Simulation summary

At the r2SCAN+U level, Cu2NiTi3O8 [P4332] shows a calculated smallest direct band-gap energy Eg,dir of 0.93 eV.
At the DFT-HSE06 level, trigonal RhNa2F6 [P-31m] shows a calculated smallest direct band-gap energy Eg,dir of 2.35 eV.
According to DFT-HSE06, Sr3PtHf2O9 [P21/c] has a calculated smallest direct band-gap energy Eg,dir of 4.20 eV.
At the DFT-HSE06 level, BaIn2O4 [Fd-3m] shows a calculated smallest direct band-gap energy Eg,dir of 3.28 eV, a mass density of 6.40 g/cm³ and an energy relative to competing phases of 51 meV atom⁻¹. In experiments on BaIn2O4 (monoclinic, P21/c), the band gap is 2.8 eV (powder, diffuse reflectance).
At the DFT-HSE06 level, Pb2HfO6 [P42/mnm] shows a calculated smallest direct band-gap energy Eg,dir of 2.18 eV.
According to DFT-HSE06, Ba2CaO2I2 [I4/mmm] has a calculated smallest direct band-gap energy Eg,dir of 4.59 eV.
At the DFT-HSE06 level, monoclinic Cd2Ca3O5 [C2/m] shows a calculated smallest direct band-gap energy Eg,dir of 3.98 eV.
At the HSEsol level, rhombohedral AuYO2 [R-3m] shows a calculated smallest direct band-gap energy Eg,dir of 3.44 eV, a mass density of 8.24 g/cm³ and an energy relative to competing phases of 67 meV atom⁻¹.